When cubic TiNbMo$_2$ (Fm$\bar{3}$m, #225) is calculated with GGA-PBE, the density of states at the Fermi energy is 1.199 states/eV per atom, the ⟨v$_F$⟩ is 4.754 10⁵ m/s, the G$_{Hill}$ is 41.11 GPa, the polycrystalline Young's modulus (Hill) is 115.2 GPa, the second-order elastic constant C$_{11}$ is 281.4 GPa and the second-order elastic constant C$_{12}$ is 148.1 GPa.
We ran r²SCAN on ilmenite-type ZnSnO$_3$ (remark: doubtful: it includes the strain energy of another functional's geometry) and found that its formation enthalpy is -1.72 eV per atom.
We ran GGA-PBEsol on monoclinic ordered W$_{0.25}$Mo$_{0.75}$Se$_{0.25}$Te$_{1.75}$ (Pm, #6) (ε_[100] = -0.5%, uniaxial) and found that its DOS within ~0.4 eV of E$_F$ is 0.342 states/eV per atom.
When tetragonal ordered Rb$_{0.5}$K$_{0.5}$CdF$_3$ (P4/mmm, #123) (in the RbKHg$_2$F$_6$ lattice) is calculated with GGA-PBEsol (remark: doubtful), the directionally averaged hole effective mass (harmonic mean) is 1.085 m_e.
When rhombohedral BaTiO$_3$ (R3m, #160) (ε_[0001] = -1.5%, uniaxial) is calculated with GGA-PBEsol, the lattice parameter a is 5.660 Å, the lattice parameter c is 6.840 Å, the density ρ is 6.121 g cm⁻³, the ⟨d$_{NN}$⟩ is 2.063 Å, the minimum first-shell distance around O is 1.890 Å and the longest O bond length in the first coordination shell is 1.890 Å. Experimentally, unstrained BaTiO3 (R3m) has a = 5.654, c = 6.954 Å (diffraction). Experimentally, unstrained BaTiO3 (tetragonal, P4mm) has a density of 6000 kg/m³.
We ran MACE-MPA-0 (machine-learned potential) on orthorhombic Ga$_6$SbBi$_5$ (Pmm2, #25) and found that its min. optical phonon freq. at Γ (imag. as negative) is 30.31 cm-1.
We ran GGA-PBE on monoclinic ordered Ge$_{0.5}$Si$_{2.5}$N$_4$ (Pm, #6) (ε_[100] = -1.6%, uniaxial) and found that its average volume per atom is 10.9 Å³ per atom.
We ran PET-OMat-S+D3(BJ) (machine-learned potential) on monoclinic ordered Ge$_{0.5}$Sn$_{0.25}$Si$_{0.25}$O$_2$ (Pm, #6) ((001)-plane biaxial strain: -1%) and found that its average volume per atom is 9.7 Å³ per atom.
We ran PBE+D3(BJ) on trigonal W$_2$MoReSe$_8$ (P3m1, #156) (P = 2 GPa) and found that its relative change in volume ΔV/V$_0$ is -3.431 %.
We ran GGA-PBEsol on Cs2TeI6 (Fm-3m) and found that its average volume per atom is 43.3 Å³ per atom.
We ran GGA-PBE on tetragonal PtCu (P4/mmm, #123) and found that its DOS within ~0.2 eV of E$_F$ is 0.883 states/eV per atom and its ⟨v$_F$⟩ is 4.037 10⁵ m/s.
We ran GGA-PBE on rock-salt LaS (Fm-3m) and found that its average volume per atom is 25.4 Å³ per atom. As measured, it has a volume of 25.08 Å³/atom (diffraction).
We ran GGA-PBE on trigonal Mg$_2$ZnO$_3$ (P$\bar{3}$m1, #164) ((0001)-plane biaxial strain: +1.2%) and found that its average volume per atom is 10.0 Å³ per atom.
We ran GGA-PBEsol on cubic Co (Fm$\bar{3}$m, #225) (remark: doubtful) and found that its K$_0$ is 253 GPa. Experimentally, it has a bulk modulus of 182 GPa (300 K).
We ran PET-OMat-S (machine-learned potential) on Sr4HgSnS6 (P-3m1) and found that its formation enthalpy is -1.47 eV per atom.
When trigonal ordered Mg$_{0.75}$Zn$_{0.25}$S (P3m1, #156) is calculated with r²SCAN, the formation enthalpy is -1.48 eV per atom.
When a two-dimensional crystal of ordered W$_{0.5}$Mo$_{0.5}$S$_2$ (in-plane uniaxial ε = +2%, ⊥ shortest lattice translation, other dimensions kept constant) is calculated with GGA-PBE, the calculated smallest direct gap is 1.610 eV.
We ran PBE+D3(BJ) on orthorhombic Nb$_2$MoReS$_8$ (Pmm2, #25) (ε_[100] = -0.8%, uniaxial) and found that its average volume per atom is 17.6 Å³ per atom.
We ran MACE-MPA-0 (machine-learned potential) on La3Ti2FeO9 (P4/mmm) and found that its average volume per atom is 12.4 Å³ per atom.
We ran r²SCAN on Ruddlesden–Popper Ca$_3$Mn$_2$O$_7$ (Cmc2$_1$, #36) and found that its magnetic moment is 0.50 μ_B/atom.
We ran PBE0@PBE on trigonal LaYO$_3$ (P$\bar{3}$m1, #164) ((0001)-plane biaxial strain: -3%) and found that its calculated bandgap is 6.52 eV.
We ran r²SCAN on Hf3TiO8 (Cmmm) (remark: without LO-TO splitting) and found that its highest phonon wavenumber at q = 0 (without LO–TO splitting) is 719 cm-1.
We ran GGA-PBE on tetragonal LiNiO$_2$ (P4/mmm, #123) ((110)-plane biaxial strain: -0.75%) and found that its average volume per atom is 8.0 Å³ per atom.
When cubic Li$_3$SrGaTe$_4$ (P$\bar{4}$3m, #215) is calculated with GGA-PBE, the K$_0$ is 28 GPa.
When tetragonal Ta$_2$MoC$_3$ (I4/mmm, #139) (ε_[100] = -1%, uniaxial) is calculated with PET-OMat-S (machine-learned potential), the ΔE vs. the undeformed cell is 1.572 meV per atom and the tension-positive uniaxial stress is -4.737 GPa.
When wurtzite CdTe (P6$_3$mc, #186) is calculated with r2SCAN+SOC, the second-order elastic constant C$_{44}$ is 11.45 GPa, the VRH Poisson's ratio is 0.347, the aggregate compressional wave velocity V$_P$ is 3.204 km/s, the shear sound speed (polycrystalline) is 1.550 km/s and the θ$_D$^el is 158.1 K. Experiment gives CdTe (phase not stated) a Debye temperature of 158 K (bulk value). Experiment gives CdTe (zincblende, F-43m) a Poisson's ratio of 0.41, a longitudinal speed of sound of 3.4 km/s (300 K) and a transverse speed of sound of 1.7 km/s (300 K).
When a two-dimensional crystal of MoSe$_2$ is calculated with GGA-PBE, the average in-plane Young's modulus Y$_{2D}$ is 104.3 N/m.
We ran GGA-PBEsol on tetragonal Li$_2$PbWO$_6$ (P4/m, #83) (in the Li$_2$TiWO$_6$ lattice) and found that its calculated bandgap is 0.80 eV.
We ran GGA-PBE on Mn5Pt3Ni2 (P4/mmm) and found that its DOS within ~0.2 eV of E$_F$ is 0.621 states/eV per atom, its spin polarization P close to the Fermi level is -31.12 % and its largest atomic spin magnetic moment is 3.716 Bohr magnetons.
We ran r²SCAN on hexagonal ordered Hf$_{0.375}$Zr$_{0.625}$N (P$\bar{6}$m2, #187) (ε_[0001] = -0.75%, uniaxial) and found that its calculated bandgap is 0.00 eV.
We ran PBE+U on rhombohedral BaMn$_2$V$_2$O$_8$ (R$\bar{3}$, #148) and found that its average volume per atom is 14.0 Å³ per atom. Measurements on BaMn2V2O8 (I41/acd) find a volume of 13.03 Å³/atom (diffraction).
We ran GGA-PBE on rhombohedral LaScAl$_2$O$_6$ (R32, #155) and found that its density ρ is 5.270 g cm⁻³, its ⟨d$_{NN}$⟩ is 1.977 Å, its lattice parameter a is 5.296 Å, its lattice parameter c is 12.99 Å and its mean distance d$_{avg}$ of the 3 nearest atoms from the Sc site is 2.111 Å.